DFT results

natroxalate (sodium oxalate) | DFT-HSE06 | theoretical band gap: 5.14 eV
Cs2 Pb3 S4 (Ibam, orthorhombic) | DFT-HSE06 | theoretical band gap: 1.66 eV
As1 Cu1 Hg2 Se4 (Cm, monoclinic) | DFT-HSE06 | theoretical band gap: 1.48 eV
RbSiH3 (P21/m) | DFT-HSE06 | theoretical band gap: 2.81 eV
K2AuBr4 (P4/mmm) | DFT-r2SCAN | theoretical band gap: 0.56 eV
Cu1 In2 K1 Se4 (Cc, monoclinic) | DFT-HSE06 | theoretical band gap: 1.67 eV
Hf1 Li2 Mg1 O4 (I$\bar{4}$m2, tetragonal) | DFT-HSE06 | theoretical band gap: 5.25 eV
Cd1 Pb1 S2 (R$\bar{3}$m, rhombohedral) | HSE06 with spin-orbit coupling | theoretical band gap: 1.39 eV
YO(OH) (P21/m) | PBE0 | theoretical band gap: 6.53 eV
rubidium tetrachloroaurate (C2/c, monoclinic) | DFT-PBE | theoretical band gap: 1.97 eV; vs experimental value: optical gap 2.37 eV (layered ABX4 type, monoclinic, powder absorption spectroscopy)
Ag1 Ca1 Rb1 Te2 (I$\bar{4}$m2, tetragonal) | HSEsol | theoretical band gap: 2.27 eV
Cs2Ni3S4 (Fmmm) | DFT-HSE06 | theoretical band gap: 2.42 eV
Al1 Be1 H5 (P2$_1$, monoclinic) | DFT-HSE06 | theoretical band gap: 4.80 eV
vacancy-ordered double perovskite rubidium hexachloropalladate | HSEsol | theoretical band gap: 2.49 eV
Bi2 O2 Se3 Sr2 (C2/m, monoclinic) | DD-r²SCANH with spin-orbit coupling | theoretical band gap: 1.44 eV
I4 Lu1 Rb1 (P2/c, monoclinic) | HSEsol | theoretical band gap: 4.36 eV
monoclinic sodium antimony disulfide | G0W0 with spin-orbit coupling | theoretical band gap: 1.72 eV; vs experimental value: optical gap 1.73 eV (at room temperature, by diffuse reflectance, on a powder)
La1 O6 Ta1 Ti1 (Cc, monoclinic) | DFT-HSE06 | theoretical band gap: 5.31 eV
As1 Mn3 (Pm$\bar{3}$n, cubic) | DFT-r2SCAN | theoretical band gap: 0.00 eV
LiBaCa3C6N3 (R3m) | DFT-r2SCAN | theoretical band gap: 2.59 eV
Mg1 P4 Si2 Zn1 (Pc, monoclinic) | DFT-HSE06 | theoretical band gap: 2.36 eV
Be2 F8 Na1 Rb3 (P$\bar{3}$m1, trigonal) | DFT-HSE06 | theoretical band gap: 9.07 eV
Ni1 Sb4 Tb2 (P$\bar{4}$m2, tetragonal) | DFT-r2SCAN (remark: 4f levels left out) | theoretical band gap: 0.00 eV
Au2 In3 Lu3 Mg1 (P$\bar{6}$2m, hexagonal) | DFT-r2SCAN | theoretical band gap: 0.00 eV
F6 Li1 Na1 Pb2 (P3, trigonal) | r²SCAN+rVV10 | theoretical band gap: 5.21 eV
Cs1 N1 Pt1 Se1 U1 (P4/nmm, tetragonal) | DFT-PBE | theoretical band gap: 0.00 eV
Mg1 P2 Sr2 (Cmc2$_1$, orthorhombic) | DFT-r2SCAN | theoretical band gap: 1.65 eV
Tl3SrInTe3 (Fmm2) | DFT-HSE06 | theoretical band gap: 0.28 eV
Al1 La1 Pt2 (Cmcm, orthorhombic) | DFT-PBEsol | theoretical band gap: 0.00 eV
Ge7 Os3 (Im$\bar{3}$m, cubic) | DFT-PBE | theoretical band gap: 0.00 eV
alpha-iodic acid | DFT-HSE06 | theoretical band gap: 4.53 eV
Ca2 Cl5 Ge2 I1 (P3m1, trigonal) | DFT-HSE06 | theoretical band gap: 0.62 eV